{"compound": "Sr₄IrO₆", "space_group": "R3̄c", "method": "HSE06", "calculated largest gap near EF [eV]": 2.349, "calculated highest occupied to lowest unoccupied eigenvalue gap [eV]": 1.106, "maximum site-projected spin moment [μB]": 0.695}
{"compound": "Ga2AlAsSb2", "space_group": "Cm", "method": "TASK", "calculated largest gap near EF [eV]": 1.145, "calculated highest occupied to lowest unoccupied eigenvalue gap [eV]": 1.145}
{"compound": "Ca₂SnO₄ (calcium orthostannate)", "space_group": "Imma", "system": "Pb replacing Sn (PbSn), 1 out of 4", "method": "r²SCAN+rVV10", "calculated largest gap near EF [eV]": 2.171, "calculated highest occupied to lowest unoccupied eigenvalue gap [eV]": 2.171, "observed": "undoped Ca2SnO4 (Pbam): band gap 5.05 eV"}
{"compound": "Rb3FeO3", "space_group": "C2/m", "system": "Ni substituting for Fe, 1 in 4", "method": "HISS", "calculated largest gap near EF [eV]": 3.790, "calculated highest occupied to lowest unoccupied eigenvalue gap [eV]": 3.790, "M_tot per cell [μB]": 2, "maximum site-projected spin moment [μB]": 3.938}
{"compound": "Cd₃HgTe₄", "space_group": "I4̄2m", "method": "AK13", "calculated largest gap near EF [eV]": 1.272, "calculated highest occupied to lowest unoccupied eigenvalue gap [eV]": 1.272, "observed": "Cd0.75Hg0.25Te (alloy, F-43m): optical gap 1.03 eV (film, electrodeposited, annealed at 300 C, optical absorption)"}
{"compound": "double perovskite strontium aluminum tantalate", "space_group": "Fm3̄m", "system": "Cr replacing Ta (CrTa), 1 out of 4", "method": "HSE06", "remark": "doubtful", "calculated largest gap near EF [eV]": 1.667}
{"compound": "Sr₂TlSbO₆", "space_group": "R3̄", "system": "neutral O vacancy defect (VO), 30-site supercell", "method": "PBEsol", "calculated largest gap near EF [eV]": 0.376, "calculated highest occupied to lowest unoccupied eigenvalue gap [eV]": 0.376}
{"compound": "FeSi-type RuSi", "space_group": "P213", "system": "Cd substituting for Si, 1 in 16", "method": "HSE06", "calculated largest gap near EF [eV]": 0.438, "calculated highest occupied to lowest unoccupied eigenvalue gap [eV]": 0.000, "observed": "undoped RuSi (P213): band gap 0.31 eV (activated resistivity)"}
{"compound": "Ga₃B₂As₅", "space_group": "Imm2", "method": "r2SCAN", "calculated largest gap near EF [eV]": 0.853, "calculated highest occupied to lowest unoccupied eigenvalue gap [eV]": 0.853}
{"compound": "Hf2SnS4Se2", "space_group": "P-3m1", "system": "Te substituting for Se, 1 in 8", "method": "r²SCAN+D3(BJ)", "calculated largest gap near EF [eV]": 0.410, "calculated highest occupied to lowest unoccupied eigenvalue gap [eV]": 0.410}
{"compound": "SrCoO₆At", "space_group": "P312", "system": "neutral interstitial H atom (Hᵢ), 27-site supercell", "method": "r²SCAN+rVV10", "calculated largest gap near EF [eV]": 0.768, "calculated highest occupied to lowest unoccupied eigenvalue gap [eV]": 0.768}
{"compound": "W₆PCl₁₇", "space_group": "Imm2", "method": "r²SCAN+D3(BJ)", "calculated largest gap near EF [eV]": 0.384, "calculated highest occupied to lowest unoccupied eigenvalue gap [eV]": 0.000}
{"compound": "Hg₂ZnSTe₂", "space_group": "Cm", "system": "Se replacing Te (SeTe) (site 2 of 4), 1 out of 12", "method": "B1WC", "remark": "doubtful", "calculated largest gap near EF [eV]": 0.481, "calculated highest occupied to lowest unoccupied eigenvalue gap [eV]": 0.481}
{"compound": "Ba2InTaO6", "space_group": "Fm-3m", "system": "Ca substituting for Ba, 25% Ca", "method": "LDA", "calculated largest gap near EF [eV]": 4.029, "calculated highest occupied to lowest unoccupied eigenvalue gap [eV]": 4.029}
{"compound": "MnO (manganese(II) oxide)", "space_group": "R3̄m", "system": "Fe replacing Mn (FeMn), -3.6% (0001) epitaxial strain, dopant fraction 1/14", "method": "HSE06", "remark": "doubtful", "calculated largest gap near EF [eV]": 2.796, "observed": "undoped MnO (Fm-3m): band gap 3.6 eV"}
{"compound": "LiInSe₂ (lithium indium diselenide)", "space_group": "I4₁/amd", "system": "Te replacing Se (TeSe), 1 out of 16", "method": "HSE06", "calculated largest gap near EF [eV]": 0.913, "calculated highest occupied to lowest unoccupied eigenvalue gap [eV]": 0.913, "observed": "undoped LiInSe2 (orthorhombic, Pna21): band gap 2.86 eV (direct)"}